{"compound": "Li4Al2Ti5Nb4O25", "space_group": "P1", "method": "DFT (r2SCAN)", "volume [Å³ per atom]": 11.6}
{"compound": "cubic lanthana", "space_group": "Ia-3", "method": "DFT (r2SCAN)", "density [g/cm³]": 5.88, "energy above competing phases [meV/atom]": -443, "cohesive energy [eV/atom]": 6.96, "observed": "density 5.898 g/cm³ (cubic); La2O3 (P-3m1): cohesive energy 7.03 eV per atom (with the zero-point motion left in, extrapolated to 0 K, from enthalpies of formation and atomisation)"}
{"compound": "LuCuO3", "space_group": "Ama2", "method": "r2SCAN+U", "net magnetic moment [μB per atom]": 0.00}
{"compound": "RbAu5", "space_group": "P6/mmm", "method": "DFT (r2SCAN)", "formation energy [eV per atom]": -0.21}